Sc$_4$C$_3$ (I-43d, no. 220); hybrid DFT (HSE06); theoretical energy band gap: 1.0 eV
In$_2$FeLi$_3$O$_6$ (C2/m, no. 12); hybrid DFT (HSE06); formation energy from the elements: -1.8 eV atom⁻¹
CdInAsS (R3m); r²SCAN+rVV10; magnetic moment: 0.0 μB/atom
Al$_2$AsP(100) surface (P-4m2, no. 115); r²SCAN+rVV10; surface energy σ: 1.1 J/m^2
xenotime YPO4 (I41/amd); DD-r²SCANH with spin-orbit coupling; theoretical energy band gap: 9.7 eV; vs experiment: band gap = 8.1 eV
Ag$_4$NaF$_5$ (I4/m, no. 87); DFT (r2SCAN); magnetic moment: 0.0 μB/atom
Al2GeO5 (Pnnm); hybrid DFT (HSE06); theoretical energy band gap: 5.7 eV
V$_2$Ti$_3$Si$_3$(0001) surface (P6$_3$/mcm, no. 193); DFT (r2SCAN); electron work function: 3.7 eV
VOsTe$_3$ (P2$_1$/m, no. 11); r²SCAN+rVV10; formation energy from the elements: -0.1 eV atom⁻¹
ZnMgSeS (P3m1, no. 156); r²SCAN+rVV10; ρ$_{calc}$: 3.69 g/cm^3; energy above the lowest-energy combination of other phases: 39 meV/atom; cohesive energy E$_c$: 3.54 eV atom⁻¹
Ba$_2$SiTe$_4$ (P2$_1$/m, no. 11); DFT (r2SCAN); G-modulus: 11 GPa; elastic modulus: 28 GPa
Pb$_2$TeO$_5$ (C2/c, no. 15); r²SCAN+rVV10; formation energy from the elements: -1.3 eV atom⁻¹
AgCoHf$_4$ (P4/mmm, no. 123); DFT (r2SCAN); formation energy from the elements: -0.2 eV atom⁻¹
VTe$_4$ (P4/mcc, no. 124); hybrid DFT (HSE06); theoretical minimum direct band gap: 0.64 eV; theoretical E$_g$ (with SOC): 0.26 eV
O'3-NaNiO2 (C2/m); r²SCAN+U; theoretical minimum direct band gap: 1.03 eV
Mn$_2$BaO$_4$ (Pbcm, no. 57); r²SCAN+U; max. atomic moment: 3.24 μB; magnetization: 0.00 T; magnetic energy difference ΔE = E$_{other}$ − E$_{FM}$ (lowest-energy other order): -56 meV per magnetic atom
chromium(II) sulfide (CrS) (P6$_3$/mmc, no. 194); DFT (r2SCAN); volume per atom: 16 Å³ per atom; vs experiment: volume = 14.81 Å³/atom (diffraction)
BePt$_2$Fe(101) surface (P4/mmm, no. 123); DFT (r2SCAN); surface energy σ: 2.1 J/m^2
strontium metavanadate (SrV$_2$O$_6$) (Pbcn, no. 60); hybrid DFT (HSE06); theoretical energy band gap: 3.5 eV
Fe$_{38}$O$_{39}$ (P-1, no. 2); r²SCAN+U; magnetic moment: 0.0 μB/atom
PbTe$_2$(111) surface (I4/mcm, no. 140); r²SCAN+rVV10; surface energy σ: 0.4 J/m^2
cupric oxide (CuO) (P4$_2$/mmc, no. 131); DFT (r2SCAN); max. atomic moment: 0.58 μB; magnetization: 0.00 T; magnetic energy difference ΔE = E$_{other}$ − E$_{FM}$ (lowest-energy other order): -39 meV per magnetic atom; vs experiment: CuO (monoclinic, C2/c): ordered moment = 0.6 μB (for Cu)
GaMnFe$_2$(001) surface (Immm, no. 71); DFT (r2SCAN); surface energy σ: 1.7 J/m^2
ditantalum silicide (Ta$_2$Si) (I4/mcm, no. 140), (111)-oriented surface; DFT (r2SCAN); surface energy σ: 2.8 J/m^2